We ran DFT-HSE06 on KSrTi2O6 in P4/mmm (remark: without LO-TO splitting) and found that its highest optical phonon frequency at Γ is 739 cm-1.
When Mg6NiPtPd4 in I4/mmm (+1.6% uniaxial strain along [001]) is calculated with MACE-MPA-0 (machine-learned potential) (remark: doubtful: it relaxed to a cell whose proportions differ from the given one's by over 8%; without LO-TO splitting), the highest optical phonon frequency at Γ is 281 cm-1.
We ran r2SCAN+D3(BJ)-ATM on tetragonal Zn₂GeO₄ in I-42d (P = 9 GPa) (remark: without LO-TO splitting) and found that its highest optical phonon frequency at Γ is 802 cm-1. In the lab, Zn2GeO4 (R-3) at ambient pressure shows a highest zone-centre phonon of 802 cm⁻¹ (micro-Raman).
We ran DFT-PBEsol on orthorhombic CdSiPAs in I2₁2₁2₁ (remark: without LO-TO splitting) and found that its highest optical phonon frequency at Γ is 459 cm-1.
We ran r2SCAN+D3(BJ) on monoclinic BiAsTe₃ in Cm (remark: without LO-TO splitting) and found that its highest optical phonon frequency at Γ is 197 cm-1.
When trigonal W₂TiSiC₄ in P3m1 (+1% biaxial strain parallel to (0001)) is calculated with DFT-r2SCAN (remark: without LO-TO splitting), the highest optical phonon frequency at Γ is 705 cm-1.
We ran PET-OMAD-S+D3(BJ) (machine-learned potential) on rhombohedral Rb₄HgSb₂ in R-3m (remark: without LO-TO splitting) and found that its highest optical phonon frequency at Γ is 198 cm-1.
When rhombohedral Y₆MoO₁₂ in R-3 ([11-20], [1-100] shear strain component = +4.5%) is calculated with DFT-PBEsol (remark: without LO-TO splitting), the highest optical phonon frequency at Γ is 751 cm-1.
When cubic AgCuSb in F-43m is calculated with DFT-HSE06 (remark: without LO-TO splitting), the highest optical phonon frequency at Γ is 171 cm-1.
When cubic IrPdCuGa in F-43m (+2% biaxial strain parallel to (001)) is calculated with DFT-HSE06 (remark: without LO-TO splitting), the highest optical phonon frequency at Γ is 209 cm-1.
When SrGa2O4 in C2 is calculated with MACE-MPA-0 (machine-learned potential) (remark: without LO-TO splitting), the highest optical phonon frequency at Γ is 726 cm-1.
We ran HSEsol on tetragonal Ta₂CrIr in P4/mmm (P = 4 GPa) (remark: without LO-TO splitting) and found that its highest optical phonon frequency at Γ is 307 cm-1.